Pt2Al3 in P-3m1, no. 164 by revTPSS -> formation enthalpy -0.92 eV atom⁻¹ [measured: formation enthalpy -475 kJ/mol (quoted from the de Boer and Pretorius compilations)]